Computed values

When Ca₃Se₂Cl₂ in #166 is calculated with HSE06, the theoretical energy gap is 3.74 eV.
We ran r2SCAN on PdNbTi₂ in #225 (remark: the magnetic order is undecided) and found that its maximum local magnetic moment is 0.11 μ_B, its μ_0M_s is 0.03 T, its absolute spin polarisation at the Fermi level is 15 % and its E(lowest non-FM order) − E(FM) is 1 meV per magnetic atom.
When the (0 0 1) surface of Cu₂TlTe₂ in #139 is calculated with r2SCAN, the DFT-r2SCAN adsorption energy of atomic hydrogen is 0.84 eV, the adsorption energy of OOH calculated with the r²SCAN functional is 3.856 eV and the r2SCAN adsorption energy of H relative to that of OOH is -3.02 eV.
We ran r2SCAN on the (0 0 1) surface of Nb₅Sr₂O₉ in #123 (remark: on the Sr side of (001), next to Nb) and found that its r2SCAN dissociative adsorption energy of H₂ (adjacent fragments) is -2.07 eV.
We ran r2SCAN on Co₄MnHf in #216 and found that its magnetic moment is 1.58 μ_B/atom.
We ran r2SCAN on interstitial Cu in In3AlN4 in Cm and found that its relaxation volume of one Cu interstitial is 18.3 Å³ and its M_tot(host cell + one Cu atom) − M_tot(host cell) is 0.00 μ_B.
When VMn₈Y₇Te₈O₄₈ in #2 is calculated with r2SCAN+U, the rigidity modulus is 69 GPa and the E is 180 GPa.
We ran r2SCAN on quartz-type BAsO₄ in #152 and found that its V/N is 10.3 Å^3/atom. Measurements on it find a volume of 10.25 Å³/atom (diffraction).
We ran r2SCAN on the (0001) surface of AuAg in #166 and found that its E_surf is 0.94 J/m2.
We ran r2SCAN on a dilute Pb solute in ordered Hf₀.₈Zr₀.₂C in #87 and found that its ΔH_sol(Pb) is 6.11 eV, its enthalpy of dissolution per Pb atom at saturation is 6.11 eV and its change in crystal volume on incorporating a single lead impurity is 6.0 Å³.
When YIn3Al8Sb12 in P1 is calculated with HSEsol, the theoretical energy gap is 1.65 eV.
When Ru₂Lu₇S₂ in #44 is calculated with r2SCAN (remark: the magnetic order is undecided), the maximum local magnetic moment is 0.06 μ_B, the μ_0M_s is 0.04 T and the absolute spin polarisation at the Fermi level is 9 %.
We ran r2SCAN on Mn5Ir in Cmmm and found that its mass density is 9.20 g/cm³, its energy relative to competing phases is 12 meV atom⁻¹, its cohesive energy (E_coh) is 4.11 eV per atom and its density of states at the Fermi level is 0.40 per eV per atom.
When InPt₂Dy in #194 is calculated with r2SCAN+rVV10, the rigidity modulus is 44 GPa and the E is 119 GPa.
When Co₃MoTi₄ in #123 is calculated with r2SCAN (remark: the magnetic order is undecided), the maximum local magnetic moment is 1.46 μ_B, the μ_0M_s is 0.22 T, the absolute spin polarisation at the Fermi level is 28 % and the E(lowest non-FM order) − E(FM) is 3 meV per magnetic atom.
When sarcopside-type Ni₃P₂O₈ is calculated with r2SCAN+U, the E_f is -2.00 eV per atom.
When the (1 0 5) surface of Co₂Ti₃ in #123 is calculated with r2SCAN, the E_surf is 2.16 J/m2.
We ran r2SCAN on Ta₂TiB₂ in #127 and found that its mass density is 11.80 g/cm³, its energy relative to competing phases is 2 meV atom⁻¹, its cohesive energy (E_coh) is 7.29 eV per atom and its density of states at the Fermi level is 0.58 per eV per atom.
When Sn₈NiZn₇Cu₁₆Se₂₄S₈ in #1 is calculated with r2SCAN, the incompressibility is 67 GPa.
We ran NEVPT2 on AgZnInTe3 in Cm and found that its Co²⁺ ⁴T_1(F) absorption band energy is 0.698 eV and its E(⁴T_1(P)) of Co²⁺ is 2.26 eV.
We ran r2SCAN+rVV10 on CoMn₁₅Ca₈Sb₁₆ in #8 and found that its maximum local magnetic moment is 4.22 μ_B, its μ_0M_s is 0.08 T and its E(lowest non-FM order) − E(FM) is -217 meV per magnetic atom.
When GaLiSe₂ in #33 is calculated with r2SCAN+rVV10, the flatness of the equilibrium crystal shape is 1.12 and the area-weighted mean surface energy from the Wulff construction is 0.58 J/m2.
When Ta₂BaK₂O₇ in #139 is calculated with r2SCAN+rVV10, the V/N is 14.6 Å^3/atom.
We ran r2SCAN on Fe3SnSi in R-3m and found that its maximum local magnetic moment is 2.38 μ_B, its μ_0M_s is 1.04 T, its absolute spin polarisation at the Fermi level is 15 % and its E(lowest non-FM order) − E(FM) is 10 meV per magnetic atom.
When Sb3AsSe6 in R3 is calculated with r2SCAN, the E_f is -0.21 eV per atom.
We ran r2SCAN on the (2 1 1) surface of HgLa₃N in #221 and found that its workfunction is 2.55 eV.
When V₂SiO₅ in #2 is calculated with r2SCAN, the V/N is 10.3 Å^3/atom.
We ran the study of adsorption in HSE06 (starting from r2SCAN+rVV10's structures) on the (112̄0) surface of AlCdSbSe in #160 and found that its HSE06 adsorption energy of O is -0.11 eV, its HSE06 adsorption energy of S is -0.31 eV and its difference in adsorption energies (O minus S) at the HSE06 level is 0.20 eV.
We ran r2SCAN on the (1 1 1) surface of NbHf₂Si₂ in #127 and found that its workfunction is 4.22 eV.
We ran r2SCAN on GdP5 in P21/m and found that its incompressibility is 67 GPa.
When MoSr₃O₆ in #148 is calculated with r2SCAN+rVV10, the m*_DOS,e is 3.81 mₑ, the hole density-of-states effective mass is 14.08 mₑ, the minimum CB to CB+1 separation ΔE_min around the CBM is 0.09 eV, the electron effective mass in the lightest direction is 1.79 mₑ, the electron effective mass in the heaviest direction is 2.25 mₑ and the energy of the lowest opposite-spin conduction state above the conduction band minimum is 0.00 eV.
We ran r2SCAN+rVV10 on Pb₃₁CaSe₃₂ in #221 and found that its V/N is 28.9 Å^3/atom.